Calculations on Y-doped wurtzite Al0.75Sc0.25N with Y on 8.33% of cation sites (fully relaxed, single Al32Sc12Y4N48 SQS) with hybrid DFT (HSE06) (remark: not checked against measurements) yield a unit-cell parameter a of 3.285 Å and a unit-cell edge c of 5.029 Å.
Calculations on wurtzite AlN with Sc on 16.7% of the cation sites, with the dopants confined to every second basal plane (stress-free, Al40Sc8N48 cell) with r2SCAN+rVV10 yield a unit-cell parameter a of 3.177 Å and a unit-cell edge c of 5.015 Å.
Calculations on Re3B [No. 63] with RPBE (remark: the lattice has imaginary phonons at 295 K in one or more functionals) yield an a-axis lattice constant of 2.9165 Å, a length of lattice vector b of 9.430 Å and a unit-cell edge length c of 7.3648 Å. In the lab, it shows a = 2.89, b = 9.313, c = 7.258 Å (diffraction, on the paper's own axes).
Calculations on Zn-Mo co-doped h-BN-like AlN (6.25% Zn, 2.08% Mo of cation sites), constrained to be planar (fully relaxed, single Al44Zn3MoN48 SQS) with r2SCAN+rVV10 (remark: not checked against measurements) yield a unit-cell parameter a of 3.298 Å and a unit-cell edge c of 4.191 Å.
With DFT (r2SCAN), we obtain for Cu3Al [Pmmn] (axes a < c < b) an a-axis lattice constant of 4.187 Å, a length of lattice vector b of 5.139 Å and a unit-cell edge length c of 4.477 Å.
Calculations on CsCl-type ScPd with DFT (r2SCAN) yield an a-axis lattice constant of 3.294 Å. Experiment gives ScPd (Pm-3m) a = 3.283 Å (experimental lattice constant quoted from earlier work).
With DFT (PBEsol), we obtain for rutile TiO2 ((110) film clamped to the lattice of WO2, space group Imma, the ideal rutile cell's axes a ≤ b) (remark: not checked against measurements) a cell parameter a of 4.766 Å, a length of lattice vector b of 4.766 Å, a cell parameter along the c axis of 2.769 Å, a unit-cell volume per formula unit (V/Z) of 31.40 Å^3 and a maximum deviation of the cell angles from 90° of 3.0 °.
Calculations on layered hexagonal (held flat) AlN with Lu on 33.3% of the cation sites (stress-free, one quasi-random Al32Lu16N48 cell) with r2SCAN+rVV10 (remark: not checked against measurements) yield a unit-cell parameter a of 3.481 Å and a unit-cell edge c of 4.444 Å.
Calculations on Al0.75Sc0.25N, layered hexagonal, buckling suppressed by constraint, Ga dopant on 16.7% of cation sites (εxx = εyy = +1% referred to the wurtzite phase's (0001) plane, one SQS realization, Al28Sc12Ga8N48) with DFT (LDA) (remark: not checked against measurements) yield a unit-cell parameter a of 3.239 Å and a unit-cell edge c of 4.446 Å.
With DFT (r2SCAN), we obtain for SrBi3 [No. 221] (remark: without dispersion, so weakly bound layers or chains may lie too far apart) an a-axis lattice constant of 5.053 Å. In experiments on SrBi3 (Pm-3m), a = 5.042 Å (L1_2).
Calculations on Ca-Zr co-doped wurtzite AlN with 25% Ca and 25% Zr on the cation sites (fully relaxed, single Al24Ca12Zr12N48 SQS) with hybrid DFT (HSE06) (remark: not checked against measurements) yield a unit-cell parameter a of 3.430 Å and a unit-cell edge c of 5.147 Å.
With hybrid DFT (HSE06), we obtain for Zn-Hf co-doped wurtzite GaN with 12.5% Zn and 12.5% Hf on the cation sites (fully relaxed, single Ga36Zn6Hf6N48 SQS) (remark: not checked against measurements) a unit-cell parameter a of 3.253 Å and a unit-cell edge c of 5.206 Å.
Calculations on perovskite SrTiO3 with 1 Ga for Ti and 1 Ta for Ti in 8 formula units (lowest arrangement found, stress-free, space group R3, pseudocubic axes a ≤ b ≤ c) with DFT (PBEsol) (remark: not checked against measurements) yield a cell parameter a of 3.904 Å, a length of lattice vector b of 3.904 Å, a cell parameter along the c axis of 3.904 Å, a unit-cell volume per formula unit (V/Z) of 59.49 Å^3, an average bond angle at the anions bridging octahedra of 169.0 ° and a maximum deviation of the cell angles from 90° of 0.1 °.
With DFT (LDA), we obtain for GaN, layered hexagonal, buckling suppressed by constraint, Gd dopant on 33.3% of cation sites (fully relaxed, single Ga32Gd16N48 SQS) (remark: not checked against measurements) a unit-cell parameter a of 3.526 Å and a unit-cell edge c of 4.804 Å.
Calculations on In-Gd co-doped wurtzite AlN with 4.17% In and 4.17% Gd on the cation sites (fully relaxed, single Al44In2Gd2N48 SQS) with r2SCAN+rVV10 (remark: not checked against measurements) yield a unit-cell parameter a of 3.154 Å and a unit-cell edge c of 5.037 Å.
Calculations on (K, Ta) co-doped Ruddlesden-Popper Sr2TiO4 (1 K on Sr sites and 1 Ta on Ti sites per 4 formula units) (lowest arrangement found, stress-free, space group Pmm2, the ideal Ruddlesden-Popper cell's axes a ≤ b) with DFT (LDA) (remark: not checked against measurements) yield a cell parameter a of 3.865 Å, a length of lattice vector b of 3.865 Å, a cell parameter along the c axis of 12.457 Å, a unit-cell volume per formula unit (V/Z) of 93.05 Å^3, an average bond angle at the anions bridging octahedra of 177.1 ° and a maximum deviation of the cell angles from 90° of 0.1 °.
Calculations on cubic rocksalt (B1) Al0.67Sc0.33N with 12.5% indium substitution on the cation sublattice (fully relaxed, single Al26Sc16In6N48 SQS) with DFT (LDA) (remark: not checked against measurements) yield a unit-cell parameter a of 4.259 Å.
With DFT (LDA), we obtain for wurtzite AlN with Zn on 8.33% of the cation sites and Zr on 8.33% of the cation sites ((0001) film at -1% biaxial strain, one quasi-random Al40Zn4Zr4N48 cell) (remark: not checked against measurements) a unit-cell parameter a of 3.115 Å and a unit-cell edge c of 5.012 Å.
With r2SCAN+rVV10, we obtain for rutile TiO2 with 3 Ga for Ti and 1 interstitial Ga in 12 formula units (lowest arrangement found, stress-free, space group P1, the ideal rutile cell's axes a ≤ b) (remark: not checked against measurements; the rutile cell can't hold a distortion that may lower it) a cell parameter a of 4.591 Å, a length of lattice vector b of 4.705 Å, a cell parameter along the c axis of 2.943 Å, a unit-cell volume per formula unit (V/Z) of 31.79 Å^3 and a maximum deviation of the cell angles from 90° of 0.1 °.
Calculations on polar orthorhombic (Pca21) Hf0.5Zr0.5O2 with Er on 6.25% of the cation sites and compensating vacancies on 1.56% of the O sites ((111) film, biaxial strain ε = +2%, one quasi-random cation arrangement in a Hf15Zr15Er2O63 cell) with r2SCAN+rVV10 (remark: not checked against measurements) yield a unit-cell parameter a of 5.301 Å, a unit-cell dimension along the b axis of 5.098 Å and a unit-cell edge c of 5.124 Å.
Calculations on RP Ca2TiO4 (stress-free, space group Pbca, the ideal Ruddlesden-Popper cell's axes a ≤ b) with DFT (PBEsol) yield a cell parameter a of 3.814 Å, a length of lattice vector b of 3.814 Å, a cell parameter along the c axis of 11.780 Å and a unit-cell volume per formula unit (V/Z) of 85.66 Å^3.
Calculations on GaN, layered hexagonal, buckling suppressed by constraint, Sb dopant on 4.17% of cation sites (fully relaxed, single Ga46Sb2N48 SQS) with DFT (r2SCAN) (remark: not checked against measurements) yield a unit-cell parameter a of 3.296 Å and a unit-cell edge c of 4.988 Å.
Calculations on RP Sr5Ti4O13 ((001) film at -1% biaxial strain, space group Ccce, the ideal Ruddlesden-Popper cell's axes a ≤ b) with r2SCAN+rVV10 (remark: not checked against measurements) yield a cell parameter a of 3.854 Å, a length of lattice vector b of 3.854 Å, a cell parameter along the c axis of 36.150 Å, a unit-cell volume per formula unit (V/Z) of 268.45 Å^3 and an average bond angle at the anions bridging octahedra of 174.9 °.
Calculations on polar orthorhombic (Pca21) ZrO2 with N on 3.12% of the anion sites and H on 3.12% of the anion sites (Zr32O60N2H2 periodic cell, no epitaxial constraint, relaxed lattice) with r2SCAN+rVV10 (remark: not checked against measurements) yield a unit-cell parameter a of 5.265 Å, a unit-cell dimension along the b axis of 5.062 Å and a unit-cell edge c of 5.098 Å.
With DFT (r2SCAN), we obtain for rock salt AlN with Hf on 18.8% of the cation sites and compensating vacancies on 6.25% of the cation sites (stress-free, one quasi-random Al36Hf9N48 cell) (remark: not checked against measurements) a unit-cell parameter a of 4.180 Å.
With DFT (r2SCAN), we obtain for BaNi2Si2 [No. 63] (cell setting with b < a < c) an a-axis lattice constant of 6.448 Å, a length of lattice vector b of 5.327 Å and a unit-cell edge length c of 11.485 Å. In experiments on it, a = 6.5, b = 5.35, c = 11.33 Å (diffraction, on the paper's own axes).
With DFT (r2SCAN), we obtain for Pca21-phase ZrO2 with aluminum on 6.25% of its cation sites, 1.56% of its O sites vacant to compensate and a further 3.12% vacant without compensation (fully relaxed, single Zr30Al2O61 SQS) (remark: not checked against measurements) a unit-cell parameter a of 5.258 Å, a unit-cell dimension along the b axis of 5.046 Å and a unit-cell edge c of 5.059 Å.
With DFT (PBEsol), we obtain for L12 NbRu3 an a-axis lattice constant of 3.8516 Å.
Calculations on RP Ba3Zr2O7 ((001) film at +2% biaxial strain, space group Cmcm, the ideal Ruddlesden-Popper cell's axes a ≤ b) with r2SCAN+rVV10 (remark: not checked against measurements) yield a cell parameter a of 4.275 Å, a length of lattice vector b of 4.275 Å, a cell parameter along the c axis of 21.517 Å, a unit-cell volume per formula unit (V/Z) of 196.64 Å^3 and an average bond angle at the anions bridging octahedra of 178.0 °.
Calculations on Lu-doped zinc-blende Al0.75Sc0.25N (12.5% of cations replaced) (fully relaxed, single Al30Sc12Lu6N48 SQS) with DFT (r2SCAN) (remark: not checked against measurements) yield a unit-cell parameter a of 4.586 Å.
With DFT (PBEsol), we obtain for GaN, layered hexagonal, buckling suppressed by constraint, B dopant on 20.8% of cation sites (fully relaxed, single Ga38B10N48 SQS) (remark: not checked against measurements) a unit-cell parameter a of 3.078 Å and a unit-cell edge c of 5.371 Å.
Calculations on polar orthorhombic (Pca21) ZrO2 with Cr on 6.25% of the cation sites and compensating vacancies on 1.56% of the O sites (stress-free, one quasi-random Zr30Cr2O63 cell) with DFT (PBEsol) (remark: not checked against measurements) yield a unit-cell parameter a of 5.246 Å, a unit-cell dimension along the b axis of 5.041 Å and a unit-cell edge c of 5.054 Å.